| formula | space group | case | functional | remark | result | experiment |
|---|---|---|---|---|---|---|
| monoclinic CoFe6Ni4Pt | Cm, No. 8 | neutral platinum antisite on the nickel site (site 3 of 4), 36 atoms per supercell | HSE | - | N(E) within ~0.4 eV of E_F 0.340 states/eV per atom; spin polarisation near the Fermi level -36.59 %; net magnetic moment of the simulation cell (spin only) 70.63 μB; largest single-site spin moment (m_max) 3.372 μB | - |
| HfZrTi2Si8 | Pm | - | r²SCAN | - | cell parameter a 7.214 Å; unit-cell edge length b 3.607 Å; c 7.328 Å | - |
| monoclinic Cd4SeTe4Zn | Cm, No. 8 | neutral tellurium-site vacancy (site 4 of 4), 30 atoms per supercell | GGA-PBEsol | - | theoretical maximum gap around the Fermi energy 0.524 eV; theoretical HOMO-LUMO energy gap ΔE_HL 0.524 eV | - |
| tetragonal Pd2Pt9Ti | P4/mmm, No. 123 | neutral platinum-site vacancy (site 1 of 4), 24-site supercell, all Δμ = 0 relative to the elemental phases | r²SCAN | - | formation energy 1.5 eV | - |
| IrMgSc2 | - | slab model of the (110) surface, thickness ≈ 9 Å, indices referred to the ordered cell, Rh substituted for the outermost Ir | HSE | - | N(E) within ~0.2 eV of E_F 0.711 states/eV per atom | - |
| trigonal PdScY | P31m, No. 157 | - | GGA-PBEsol | - | N(E) within ~0.4 eV of E_F 1.081 states/eV per atom | - |
| tetragonal CoFeNiPd | P4mm, No. 99 | - | GGA-PBEsol | - | incompressibility 215 GPa | - |
| ReO3-type F3Sc | - | - | GGA-PBEsol | - | incompressibility 98 GPa | bulk modulus = 60 GPa (powder, high-pressure diffraction in silicone oil) |
| tetragonal MoNb2W | P4/mmm, No. 123 | (110) facet, film thickness 9.0 Å | r²SCAN | - | N(E) within ~0.2 eV of E_F 0.862 states/eV per atom | - |
| Zr2Ti3O5 | C2/m | - | vdW-DF | doubtful: it includes the strain energy of another functional's geometry | E_form -2.6 eV per atom | - |
| Mn5Ir | P-62m | (10-10) surface, 15.1 Å film | OFR2 | - | theoretical E_g 0.0 eV | - |
| monoclinic FeLiO8W2 | C2/c, No. 15 | nickel dopant on an iron site, substituted fraction x = 1/4 | r2SCAN+rVV10 | not the ground state; doubtful: it includes the strain energy of another functional's geometry | substitution energy 2.1 eV | - |
| MgSe | R3m | - | HSE | - | theoretical maximum gap around the Fermi energy 3.633 eV; theoretical HOMO-LUMO energy gap ΔE_HL 3.633 eV | MgSe (zinc blende, F-43m): band gap = 4.05 eV (300 K) |
| trigonal KScSe2 | P-3m1, No. 164 | (11-20) facet, film thickness 13.7 Å | WC | doubtful: it includes the strain energy of another functional's geometry | surface energy 0.5 J/m^2 | - |
| trigonal HfRu3Zr2 | P-3m1, No. 164 | - | GGA-PBEsol | - | incompressibility 203 GPa | - |
| rhombohedral Co3Ti | R-3m, No. 166 | (0001) facet, film thickness 6.1 Å | GGA-PBEsol | - | N(E) within ~0.2 eV of E_F 1.131 states/eV per atom; spin polarisation near the Fermi level -53.74 %; largest single-site spin moment (m_max) 1.278 μB | - |